Formula & Symmetry & experiment & Theory & Bulk modulus B$_0$ [GPa] \\
\hline
BaCdPt$_2$Ga & I$\bar{4}$m2 & - & HSEsol & 90 \\
BeCu$_2$Cl$_4$ & I$\bar{4}$2m & - & GGA-PBEsol & 33 \\
CdHgZn$_3$Se$_5$ & Imm2 & - & Stillinger-Weber (force field) & 60 \\
LaScZn$_2$ & Fm$\bar{3}$m & - & GGA-PBEsol & 64 \\
Sr$_2$CuAuO$_4$ & P4/mmm & - & GGA-PBEsol & 88 \\
BeTe & P4$_2$/mnm & BeTe (zinc blende (B3), F-43m): bulk modulus 66.8 GPa (powder, 300 K) & PET-OMAD-S (machine-learned potential) & 53 \\
Sr$_4$SSe$_3$ & P4/mmm & - & r²SCAN & 46 \\
ScMnFeCo$_3$ & R3m & - & GGA-PBEsol & 152 \\
BaAuZn2Sn & I4mm & - & HSE & 55 \\
Mg$_2$LiInSe$_4$ & Cm & - & PET-MAD-S 1.6 (machine-learned potential) & 40 \\
LaY$_4$Cu & P4/mmm & - & HSE & 41 \\
HfMoN2 & Pnnm & - & GGA-PBEsol & 311 \\
InGa$_2$NPAs & P1 & - & GGA-PBEsol & 88 \\
CdHg3Zn4S8 & P3m1 & - & GGA-PBEsol & 67 \\
chalcopyrite BeGeN$_2$ & - & - & GGA-PBEsol & 202 \\
In3Ga2P4As & Imm2 & - & SevenNet-0 (machine-learned potential) & 60 \\